DFT results

[CHGNet 0.3.0 (machine-learned potential)] CsCaH3 (Pm-3m), +1% biaxial strain in the (111) plane: E_strain = 0.339 meV atom⁻¹, mean biaxial stress (tension positive) = 0.351 GPa
[DFT-r2SCAN] SnSi2 (#119): softest optical mode frequency at q = 0 (negative if unstable) = 69.47 cm-1
[DFT-r2SCAN] Sn2CGe (#8): mean atomic volume = 21.8 Å3/atom
[DFT-PBEsol] YPd2Si2 (#139): cell length a = 4.095 Å, length of lattice vector c = 9.921 Å, ρ = 7.147 g/cm³, nearest-neighbor distance averaged over all atoms = 2.525 Å; vs lab value: a = 4.128, c = 9.857 Å (powder, X-ray diffraction)